DFT results

formula & symmetry & system & experiment & functional & remark & result \\
\hline
SrPb₂Te₃ & P3̄m1 & (101̄0) slab, d_slab = 11.9 Å & - & SOGGA & - & CBM depth below vacuum 3.99 eV \\
VMo₂ & Cmcm & (010) slab, d_slab = 13.0 Å & - & DFT-LDA & doubtful: the k-mesh, or the interpolation on it, may be too coarse & D(E) averaged from about 0.2 eV below to about 0.2 eV above EF 0.753 states/eV per atom \\
Si₄C & R3̄m & (112̄0) slab, d_slab = 5.2 Å & - & r2SCAN meta-GGA & - & WF 4.88 eV \\
L12 Fe₃Pt & - & - & ordered moment 2.7 μB (ordered fcc, for Fe) & DFT-LDA & - & D(E) averaged from about 0.2 eV below to about 0.2 eV above EF 1.236 states/eV per atom; average Fermi velocity 2.804 10⁵ m/s; spin polarization ratio near the Fermi energy -47.82 %; largest on-site spin moment 2.569 μB \\
Rb & - & thin (001)-oriented layer, film thickness ~11 Å & - & DFT (PBEsol) & - & WF 2.16 eV \\
monoclinic GaTe & - & Ni replacing Ga (Ni_Ga) (site 1 of 3), 1 out of 18 & - & DFT-LDA & doubtful: the moment doesn't fit the electron count, so bands are partly filled on this k-mesh & total spin moment per cell 0.740 μB; largest on-site spin moment 0.420 μB \\
Ga8TeSe5S2 & Pm & - & - & r²SCAN+D3(BJ) & - & length of lattice vector a 6.485 Å; lattice parameter b 3.755 Å; lattice parameter c 16.21 Å \\
Rb3KNa2Bi2 & P3m1 & Te substituting for Bi (site 1 of 2), 1 in 8 & - & r²SCAN+rVV10 & doubtful: it includes the strain energy of another functional's geometry & substitutional energy -1.03 eV \\
monoclinic ZrO₂ & P2₁/c & (001) slab, d_slab = 10.4 Å & ZrO2 (monoclinic, P21/c): mean surface energy 2.9 J/m² (surface enthalpy, hydrated surface, averaged over facets, calorimetry on nanoparticles) & WC & doubtful: it includes the strain energy of another functional's geometry & surface formation energy 1.50 J/m^2 \\
Li₆S₂Se & I4/mmm & - & - & r2SCAN meta-GGA & doubtful: it includes the strain energy of another functional's geometry & E_form -1.51 eV atom⁻¹ \\
TaNbMo2S8 & Pmm2 & - & - & r2SCAN meta-GGA & - & D(E) averaged from about 0.4 eV below to about 0.4 eV above EF 0.333 states/eV per atom \\
TlIn₄I₅ & C2/m & Pb replacing In (Pb_In) (site 2 of 2), 1 out of 12 & - & r2SCAN meta-GGA & - & length of lattice vector a 8.534 Å; lattice parameter b 4.682 Å; lattice parameter c 21.24 Å; average distance from the impurity site to the 6 nearest atoms 3.316 Å; lattice volume change on a per-atom basis -1.160 % \\
CuSn₂As₃ & Cc & (010) slab, d_slab = 18.7 Å & - & DFT (PBEsol) & - & surface formation energy 0.66 J/m^2 \\
Sc₅GeS₄ & I4/m & (110) slab, d_slab = 11.7 Å & - & r2SCAN meta-GGA & - & average nearest-neighbor distance ⟨dNN⟩ 2.536 Å; film thickness measured between the outermost atomic centers 10.84 Å; shortest nearest-neighbor distance 2.419 Å \\
Hf₃ZrN & Pm3̄m & P replacing N (P_N), 1 out of 8 & - & optB88-vdW & - & D(E) averaged from about 0.4 eV below to about 0.4 eV above EF 0.817 states/eV per atom \\
MnNi₅Sb & P4/mmm & - & - & PBEsol+DMFT & - & largest lasting magnetic moment of any d shell in the paramagnetic regime 3.497 μB; maximum instantaneous local moment of a d shell 3.663 μB \\
NaAg3ZrSe2S2 & Cmm2 & - & - & DFT (PBEsol) & - & relative permittivity εr (electronic contribution, averaged over directions) 5.764; static refractive index n(0) averaged over directions 2.401 \\
Ti₅NbNi₆Ag₃ & Cm & dopants on nearby sites & - & PET-OMAD-S (machine-learned potential) & doubtful & defect–defect interaction energy (negative if attractive) -0.001 eV \\
Pd2AgB & R3m & neutral Ag vacancy, 28-atom cell & - & DFT (PBEsol) & - & D(E) averaged from about 0.4 eV below to about 0.4 eV above EF 0.270 states/eV per atom \\
W₃MoSSe₇ & Pm & neutral Se vacancy defect (Vac_Se) (site 4 of 7), pure-element reservoirs, 24-atom supercell & - & r²SCAN+rVV10 & - & ΔEf 3.38 eV \\
PtPd₆Cu & P4/mmm & Zn replacing Cu (Zn_Cu), 1 out of 4 & - & v2-sregTM & - & D(E) averaged from about 0.4 eV below to about 0.4 eV above EF 1.399 states/eV per atom \\
Lu₃Te₂SeH₃ & R32 & - & - & DFT (PBEsol) & - & reciprocal of the direction-averaged inverse hole effective mass 0.147 m0; Voigt–Reuss–Hill shear modulus 64.29 GPa; Young's modulus E in the Hill approximation 153.7 GPa; frequency of the highest optical mode at Γ in the computed cell 1069 1/cm; ΔH_mix relative to LuTeH (P6̄m2) and LuSeH (P6̄m2) 23.96 meV atom⁻¹; VRH Poisson's ratio 0.195 \\
Sr₅Au₄Ge & P4/mmm & - & - & MACE-MPA-0 (machine-learned potential) & - & E_form -0.69 eV atom⁻¹ \\
La₂YIn₃Te₆ & C2/m & neutral Te-on-In antisite defect (Te_In) (site 1 of 2), supercell size: 36 atoms & - & r2SCAN meta-GGA & - & average outward displacement of the defect's nearest neighbors 0.178 Å; displacement d_max of the most displaced host atom 0.516 Å \\
InGa₂Al₅N₈ & P4̄m2 & neutral Ga vacancy defect (Vac_Ga), supercell size: 32 atoms & - & MGGAC & - & total spin moment per cell 2.995 μB; largest on-site spin moment 0.539 μB \\
monoclinic Cu₂GeS₃ & Cc & - & formation enthalpy -214 kJ/mol, or -0.369 eV per atom (by electromotive force measurements) & PET-OMAD-S (machine-learned potential) & - & E_form -0.37 eV atom⁻¹ \\
Mn2Cr3AlSe8 & R-3m & - & - & DFT (PBEsol) & - & net magnetic moment μ 1.36 μB per atom \\
TaMo3 & Fm-3m & (110) surface, 11.2 Å film & - & DFT (PBEsol) & - & D(E) averaged from about 0.2 eV below to about 0.2 eV above EF 0.763 states/eV per atom \\
Al2PAs & - & (110) film, about 8 Å thick & - & SCAN+rVV10 & - & E_vac − E_VBM 5.86 eV \\
CaMnF₅ & C2/c & Mg replacing Mn (Mg_Mn), 1 out of 4 & - & HISS & not the ground state; doubtful & theoretical largest Eg near the Fermi energy 1.906 eV \\
TaNb3Al12 & P2/m & neutral Nb-on-Al antisite (site 6 of 6), 32-atom cell & - & r2SCAN meta-GGA & - & average outward displacement of the defect's nearest neighbors 0.028 Å; displacement d_max of the most displaced host atom 0.075 Å \\
TiOCl & Pmmn & sheet, 2 layers & - & rev-vdW-DF2 & - & cleavage energy 0.24 J/m^2 \\